orthorhombic Al5AuMoTi (space group #25) | r²SCAN-L | atomic volume 15.4 Å^3/atom
orthorhombic GeIn2La6Sn (space group #22) | DFT-HSE06 | atomic volume 31.4 Å^3/atom
TiMo2AlC2 (space group P63/mmc) | DFT-PBEsol | atomic volume 11.9 Å^3/atom
trigonal ReS4W (space group #164) | r²SCAN+D3(BJ) | atomic volume 17.8 Å^3/atom
Ti2Rh2Co2ZnAl (space group Pmmm) | DFT-PBEsol | atomic volume 12.8 Å^3/atom
orthorhombic C8O4Se2 (space group #58), at 2 GPa | rVV10 | atomic volume 13.4 Å^3/atom [experimental value: C8O4Se2 (Pnnm) at ambient pressure: volume 15.39 Å³/atom (diffraction)]
tetragonal Bi5InSr2 (space group #139) | vdW-DF2 | atomic volume 36.8 Å^3/atom
orthorhombic MoSe8V2 (space group #35) | DFT-PBEsol | atomic volume 28.6 Å^3/atom
triclinic AgBr12Sb2 (space group #2) | HSE06+D3(BJ) | atomic volume 29.6 Å^3/atom
Ni3Sb (space group I4/mmm) | DFT-PBEsol | atomic volume 12.4 Å^3/atom [experimental value: Ni3Sb (Pmmn): volume 13.02 Å³/atom (diffraction)]
Cu5Ge (space group R32) | DFT-r2SCAN | atomic volume 12.0 Å^3/atom
trigonal Hg3Pb2S6Zn (space group #156) | B1WC | atomic volume 26.8 Å^3/atom
triclinic C18H12P4 (space group #2) | PET-OMat-S+D3(BJ) (machine-learned potential) | atomic volume 12.4 Å^3/atom
tetragonal KNi2S2 (space group #139) | DFT-r2SCAN | atomic volume 17.8 Å^3/atom [experimental value: volume 18.44 Å³/atom (diffraction)]
hexagonal Ni3W (space group #194), +1.2% biaxial strain in the (11-20) plane | DFT-r2SCAN | atomic volume 11.8 Å^3/atom
monoclinic Ag3In2 (space group #12) | DFT-PBEsol | atomic volume 20.0 Å^3/atom
rhombohedral O12Sc6W (space group #148), -2.4% biaxial strain in the (0001) plane | PET-OMAD-S+D3(BJ) (machine-learned potential) | atomic volume 10.7 Å^3/atom [experimental value: unstrained O12Sc6W (R-3): volume 11.64 Å³/atom (diffraction)]
51R-SiC (space group R3m) | MACE-MPA-0+D3(BJ) (machine-learned potential) | atomic volume 10.4 Å^3/atom [experimental value: volume 10.34 Å³/atom (51-layer polytype, diffraction)]
Sb4TeSe3Cl4 (space group P3m1) | HSE06+D3 | atomic volume 30.1 Å^3/atom
cubic MoRhTi2 (space group #221) | DFT-PBEsol | atomic volume 14.8 Å^3/atom
cubic GaLi3N2 (space group #206), -3% biaxial strain in the (110) plane | PET-OMat-S (machine-learned potential) | atomic volume 8.9 Å^3/atom [experimental value: unstrained GaLi3N2 (Ia-3): volume 9.20 Å³/atom (diffraction)]
hexagonal B2Pt3Yb (space group #191) | DFT-PBEsol (remark: doubtful: two programs disagree under PBEsol) | atomic volume 13.9 Å^3/atom
trigonal As4CaMg5 (space group #164), -1% biaxial strain in the (0001) plane | PET-MAD-S 1.6 (machine-learned potential) | atomic volume 21.9 Å^3/atom
tetragonal AuNiPd6 (space group #123), spins alternating (110) planes | DFT-r2SCAN | atomic volume 14.8 Å^3/atom
cubic Ga12V (space group #204) | PET-OMat-S (machine-learned potential) | atomic volume 17.5 Å^3/atom
rock salt CaO (space group #225), -3.6% biaxial strain in the (110) plane | DFT-r2SCAN | atomic volume 13.1 Å^3/atom [experimental value: unstrained CaO (Fm-3m): volume 13.92 Å³/atom (300 K, diffraction)]
rhombohedral InNaO2 (space group #166), -1.6% uniaxial strain along [1-100] | SevenNet-l3i5 (machine-learned potential) | atomic volume 12.9 Å^3/atom
Al5N3PSb (space group R3m) | PET-OMAD-S (machine-learned potential) | atomic volume 14.7 Å^3/atom
trigonal CdGaPt4Y2 (space group #164) | DFT-r2SCAN | atomic volume 19.4 Å^3/atom
monoclinic As3HfNi4PTiZr (space group #6), -1% biaxial strain in the (001) plane | DFT-PBEsol | atomic volume 14.6 Å^3/atom
trigonal AlGeHSr (space group #156), +2% biaxial strain in the (10-10) plane | DFT-PBEsol | atomic volume 19.3 Å^3/atom
orthorhombic Hg2MgSe4Zn (space group #40) | PET-MAD-S 1.6 (machine-learned potential) | atomic volume 27.0 Å^3/atom